Q: What does PBEsol give for HfZrMo₂N₄ [Pmm2, no. 25] (Pmm2 order with 62% unlike pairs)?
A: The average volume per atom is 10.6 Å³ per atom.

Q: What does PBEsol give for MgHgS₂ [P4̄m2, no. 115] (-3.6% biaxial strain in the (001) plane)?
A: The lowest optical phonon frequency at Γ (imaginary shown as negative) is 41.86 1/cm.

Task: estimate the SevenNet-0 (machine-learned potential) result for LaAu [Cmcm, no. 63].
Answer: average volume per atom 28.2 Å³ per atom

Task: estimate the PET-OMat-S (machine-learned potential) result for NbCoAl [Amm2, no. 38] (+1% uniaxial strain along [010], other dimensions held).
Answer: strain energy per atom 1.239 meV atom⁻¹ and uniaxial normal stress (compression negative) 2.823 GPa

When Co2FeSi (Fm-3m) is measured, the saturation moment per atom is 1.49 μB (at 4.2 or 5 K).
Task: estimate the r2SCAN result for Co2FeSi [Fm-3m].
Answer: magnetization M 1.49 μB/atom

As measured, unstrained SiC (24-layer polytype, R3m) has a volume of 10.37 Å³/atom (diffraction).
Task: estimate the non-SCC DFTB (tight binding) result for B1 SiC (+2% biaxial strain in the (001) plane).
Answer: average volume per atom 11.8 Å³ per atom

Task: estimate the MACE-MPA-0 (machine-learned potential) result for LuAl2GaO6 [R3].
Answer: lowest optical phonon frequency at Γ (imaginary shown as negative) 156.5 1/cm

Q: What does PBE give for LiZn₃ [I4/mmm, no. 139] (on the lattice of LiCu3)?
A: The near-Fermi-level density of states (DOS, window half-width ≈ 0.2 eV) is 0.233 states/eV per atom and the mean magnitude of the group velocity on the Fermi surface is 11.28 10⁵ m/s.

Task: estimate the revPBE result for Cs₂BiPb₃ [R3̄m, no. 166].
Answer: formation energy from the elements -0.30 eV per atom

Task: estimate the vdW-DF-C09 result for rutile-type SiO₂.
Answer: relative total energy (P41212 phase taken as zero) -93.86 meV atom⁻¹

Q: What does PBEsol give for ZrWN₂ [P3̄m1, no. 164]?
A: The near-Fermi-level density of states (DOS, window half-width ≈ 0.2 eV) is 0.292 states/eV per atom and the mean magnitude of the group velocity on the Fermi surface is 3.640 10⁵ m/s.

Q: What does PBE give for CdZnO2 [Pmc21] (+1% uniaxial strain along [100])?
A: The strain energy per atom is 0.336 meV atom⁻¹ and the uniaxial normal stress (compression negative) is 0.821 GPa.

Task: estimate the PBEsol result for ZnCr₂O₄ [Fd3̄m, no. 227] (+1.2% biaxial strain in the (001) plane) (remark: not the ground state).
Answer: magnetization M 0.86 μB/atom

Task: estimate the PBEsol+D3 result for S [P3₂21, no. 154] (+1.5% biaxial strain in the (0001) plane, other dimensions held).
Answer: lowest optical phonon frequency at Γ (imaginary shown as negative) 29.79 1/cm

Task: estimate the PBE result for KTaO3 [Pm-3m] (+0.8% biaxial strain in the (111) plane) (remark: doubtful).
Answer: direction-averaged hole mass mh (harmonic mean) 1.461 m_0

Q: What does HSE06 give for a 2D form of GeBi₂SeTe₃?
A: The computed minimum direct band gap is 1.298 eV.